Benchmark for C6H12MgO14P2 (P-1)

Volume. Measurements give 9.54 Å³/atom (diffraction). Calculations give 8.99 Å³/atom with r²SCAN+rVV10.